First-principles data

| Crystal | Space group | System | Method | Remark | Result | experiment |
|---|---|---|---|---|---|---|
| WSi | P4/nmm | uniaxial strain ε = -1% along [100] | PET-OMAD-S (machine-learned potential) | - | lowest zone-centre optic mode frequency (negative when imaginary) 162.5 cm^-1 | - |
| MnCd2I2Cl4 | C2/m | - | optPBE-vdW | - | highest Γ-point phonon frequency of the simulation cell 208.4 cm^-1; highest spin moment of any atom 4.418 μB; energy of mixing ΔE_mix (reference states: Cd2MnI6 and Cd2MnCl6, both in space group P-31m) 7.101 meV/atom | - |
| AgAuTa | P4/nmm | - | EAM (force field) | - | c11 188.3 GPa; c12 34.40 GPa; c13 100.9 GPa; c33 134.0 GPa; c44 38.67 GPa | - |
| SrCO3 | R3m | - | MS0 | - | formation energy from the elements -2.38 eV per atom | SrCO3 (strontianite, Pnma): formation enthalpy = -1218 kJ/mol (298 K) |
| Cs2AgAuTiS4 | C222 | at 1.5 GPa | r²SCAN | - | maximum first-shell Ag–neighbour separation r_max 2.541 Å; ΔV/V0 -4.603 % | - |
| CuRhIrSi | F-43m | - | r2SCAN-L | - | density of states N(E) averaged over approximately EF ± 0.2 eV 0.353 states/eV per atom; average vF 6.076 10⁵ m/s | - |
| Mo2Ru2CN | Pm | - | PBEsol | - | density of states N(E) averaged over approximately EF ± 0.2 eV 0.556 states/eV per atom; Hill-averaged shear modulus GH 139.6 GPa; Young's modulus (Voigt–Reuss–Hill average) 366.4 GPa; isotropically averaged Drude plasma energy 3.300 eV; bulk resistivity × MFP, directional mean 16.22 10⁻¹⁶ Ω m²; VRH Poisson's ratio 0.312 | - |
| Hf3S3Se2Te | P3m1 | - | r2SCAN+D3(BJ) | - | formation energy from the elements -1.61 eV per atom | - |
| Cd4N2BrI | R-3m | on the lattice of Ca4N2BrI | PBEsol | - | computed band-gap energy 0.00 eV | - |
| HP-bismuth oxide | P31c | - | PBEsol | - | static k value 49.0 | Bi2O3 (P21/c): static permittivity = 18.2 (298 K, at 2 MHz) |
| AlCsSeS | Ama2 | - | LDA | - | average volume per atom 32.8 Å³ per atom | - |
| RhNaRb2I2Br4 | C2/m | - | r²SCAN | - | average volume per atom 35.5 Å³ per atom | - |
| V3NbSc4Si4 | I-42m | - | MACE-MPA-0 (machine-learned potential) | doubtful: the cell is unstable against strain in DFT | Hill-averaged shear modulus GH 44.96 GPa; Young's modulus (Voigt–Reuss–Hill average) 117.9 GPa; VRH Poisson's ratio 0.311; speed of sound (longitudinal, polycrystalline) 6.154 km/s; vt (polycrystal) 3.220 km/s; θD from the mean sound velocity 415.7 K | - |
| PtGe2 | Fm-3m | - | optB88-vdW | - | average volume per atom 19.4 Å³ per atom | PtGe2 (Pnnm): volume = 17.39 Å³/atom (diffraction) |
| Ni2ReTi3 | P4/mmm | uniaxial strain ε = +1.5% along [100] | HSE06 | - | density of states N(E) averaged over approximately EF ± 0.2 eV 0.699 states/eV per atom; ΔE vs. the undeformed cell 2.337 meV/atom; uniaxial stress (+ tensile, − compressive) 3.684 GPa | - |
| PbCO2Cl | C2/m | -1% (010) biaxial strain | PBEsol | - | static k value 28.8 | - |
| Al2Cu2SeSTe2 | C2 | - | r²SCAN | - | mean distance d_avg of the 4 nearest atoms from the Al site 2.486 Å | - |
| LuLa3O6 | P3m1 | uniaxial strain ε = +3.6% along [0001] | PBEsol | - | static k value 26.2 | - |
| SnZn6O8 | Fm-3m | - | MS1 | - | formation energy from the elements -1.35 eV per atom | - |
| chalcopyrite zinc tin antimonide | - | +1.5% (110) biaxial strain | HISS | - | average volume per atom 31.8 Å³ per atom | - |
| GaInNb4 | C2/m | - | LDA | doubtful: it includes the strain energy of another functional's geometry | formation energy from the elements -0.10 eV per atom | - |
| K4NiSb2S8 | P-1 | - | PBEsol | - | K0 13 GPa | - |
| Hg2MgSe3 | P63mc | - | PET-MAD-S 1.6 (machine-learned potential) | - | formation energy from the elements -0.65 eV per atom | - |
| VW3C4 | Pmm2 | - | LDA | doubtful: it includes the strain energy of another functional's geometry | formation energy from the elements -0.23 eV per atom | - |